Simulation summary

BaW₄O₁₂ in No. 229; r²SCAN; mean atomic volume: 13.6 Å3/atom
beta-digallium triselenide in No. 9; PBEsol, with HSE06's band energies; relative contribution of acoustic phonons to the resistivity for conduction electrons, to the nearest 5 per cent: 0.00 %; momentum relaxation time τ_m of electrons: 51 fs; best-axis electron mobility from a full-matrix-element calculation: 530 cm² V⁻¹ s⁻¹; magnitude of the thermoelectric power α for electron doping of 10¹⁸ cm⁻³ within that model: 250 uV/K; HSE06 electron DOS effective mass: 0.18 mₑ; acoustic-phonon contribution to the hole resistivity, to the nearest 5%: 5 %
ordered Hf₀.₂Zr₀.₈N in No. 87; linear response in r2SCAN; r2SCAN electron-phonon coupling strength: 0.84
osarsite (OsAsS) in P21/c; r2SCAN+rVV10; mean atomic volume: 16.3 Å3/atom
gadolinium titanium tantalate in No. 149; HSE; calculated minimum direct band gap: 5.11 eV; calculated electronic band gap E_g with SOC included: 5.08 eV
MgSbF₅ in No. 15; an optimally tuned hybrid with spin-orbit coupling; calculated energy band gap: 8.24 eV
AlSe in P63/mmc; r2SCAN+rVV10; phonon thermal conductivity κ_ph in the direction where it is highest, from the Boltzmann equation with r2SCAN at 300 K: 35.19 W m⁻¹ K⁻¹
MnGaGe in No. 129; r²SCAN; magnetic moment per atom: 0.00 μ_B/atom; vs expt.: saturation moment per atom 0.5533 μB (4.2 K, saturation magnetization)
lithium selenate in No. 148; Boltzmann equation in r2SCAN; fraction of the phonon thermal conductivity carried by interband tunneling at 300 K (r2SCAN BTE): 12.94 %; κ_ph anisotropy ratio (max/min, 300 K, r2SCAN-BTE): 1.60; smallest principal value of the lattice thermal conductivity tensor at 300 K calculated with the r²SCAN functional: 3.51 W m⁻¹ K⁻¹; r2SCAN BTE mode-averaged phonon linewidth normalized by frequency at 300 K: 2.14 %; Tr(κ_L)/3 at 300 K from DFT (r2SCAN) and the Boltzmann transport equation: 4.21 W m⁻¹ K⁻¹
Ca6InO8 in Fm-3m; r2SCAN+rVV10 (remark: the magnetic order is undecided); maximum magnetic moment on an individual atom: 0.16 μ_B; volume magnetization μ_0M: 0.05 T; absolute value of the spin polarization at E_F: 100 %; energy by which FM order is favored over the best competing order: 4 meV per magnetic atom
hafnium indium carbide MAX phase; r2SCAN+rVV10, from the optical spectrum; conduction-electron plasma energy: 4.22 eV
ErNiSn in No. 62; r²SCAN; density ρ: 9.70 g cm⁻³; E_hull (compound itself excluded from the hull): -45 meV/atom; total DOS at the Fermi energy: 0.50 per eV per atom
BiIn₃Te₂ in No. 164; r2SCAN+rVV10; density ρ: 7.53 g cm⁻³; E_hull (compound itself excluded from the hull): 40 meV/atom; E_coh: 2.85 eV per atom; total DOS at the Fermi energy: 0.30 per eV per atom
FeSbO4 in I41md; r2SCAN+U; mean atomic volume: 11.1 Å3/atom
CaLaCrTiO₆ in No. 4; r2SCAN+U; maximum magnetic moment on an individual atom: 2.35 μ_B; volume magnetization μ_0M: 0.00 T; energy by which FM order is favored over the best competing order: -55 meV per magnetic atom
Cu₄Au₃Al in No. 71; r²SCAN; density ρ: 12.84 g cm⁻³; E_hull (compound itself excluded from the hull): 14 meV/atom; E_coh: 3.82 eV per atom; total DOS at the Fermi energy: 0.24 per eV per atom